Computed values

formula, space group, system, theory, remark, result, experimental value
praseodymium nitride (PrN), Fm-3m, -0.5% biaxial strain parallel to (001), PBEsol, -, V/N 15.3 Å^3/atom, unstrained PrN (Fm-3m): volume = 16.73 Å³/atom (diffraction)
A15 V3Ga, Pm-3n, +1.5% uniaxial strain along [001], PBE, -, DOS within ~0.2 eV of E_F 1.874 states/eV per atom; E_strain 1.505 meV/atom; uniaxial tensile stress (negative in compression) 1.783 GPa, -
InAlO3, R-3c, -, r2SCAN, doubtful: it includes the strain energy of another functional's geometry, formation energy per atom -2.53 eV per atom, -
tin platinum sulfide (SnPtS4), -, "free-standing 2D crystal, uniaxially strained by +3% along a shortest lattice vector, transverse dimensions unchanged", HSE06, -, theoretical minimum direct band gap 2.598 eV, -
magnesium zinc oxide (Mg5Zn2O7), C2/m, -, PBE, without LO-TO splitting, maximum zone-center phonon frequency (no LO-TO splitting) 578 1/cm, -
Li2TaNbO6, R-3, +1.5% shear strain between [11-20] and [1-100], PBE, doubtful, effective mass of electrons 0.63 mₑ, -
TaCo2 intermetallic, Fd-3m, -, WC, doubtful: the smearing may have much effect on the result, largest atomic spin magnetic moment 0.000 μ_B, -
RuPt4 intermetallic, I4/mmm, -0.75% biaxial strain parallel to (001), PBE, doubtful, DOS within ~0.2 eV of E_F 1.229 states/eV per atom; E_strain 1.860 meV/atom, -
Ga2BC2, I4/mmm, -, PBEsol, doubtful, average nearest-neighbour interatomic distance 1.705 Å, -
ZrSiC2, P6_3mc, -, MACE-MPA-0 (machine-learned potential), -, elastic constant C44 23.25 GPa, -
indium gallium aluminum nitride (In6GaAlN8), Pm, -, GFN1-xTB (tight binding), -, V/N 16.1 Å^3/atom, -
Mo2SeTe3, P-6m2, "+1% biaxial strain in the (0001) plane, other dimensions held", PBE0@PBE, -, theoretical E_g 1.38 eV, -